Computed values

Formula	Symmetry	Case	observed	Method	Result
Tl2CoPt3Se6	P-3m1	-	-	r²SCAN	product of λ and the phonons' mean square energy in r2SCAN 86 meV²; logarithmic mean energy of the phonons that couple in r2SCAN 10.3 meV
CuTe₂	No. 164	-	-	r2SCAN+rVV10	states at Fermi level 0.495 per eV per atom
GaZnTlSe₄	No. 82	-	-	optB86b-vdW	volume 26.4 Å³ per atom
CuNi₂TbSi₆	No. 129	-	-	r²SCAN	energy of formation -0.42 eV per atom
Al₄Ba	No. 139	-	-	PBEsol	net moment 0.00 μB per atom
Pb3O2(TeO3)	Cmc21	-	Pb3O2(TeO3) (cubic): density 6.65 g/cm³ (powder, calculated from X-ray cell)	r²SCAN	density 7.80 g/cm³; energy above competing phases -7 meV/atom; cohesive energy 4.01 eV/atom
YAg5	P6/mmm	-	-	r²SCAN	net moment 0.00 μB per atom
GeTe	No. 76	spin-unpolarized	GeTe (R3m): formation enthalpy -49.6 kJ/mol (at 298 K)	r2SCAN+rVV10	energy of formation -0.04 eV per atom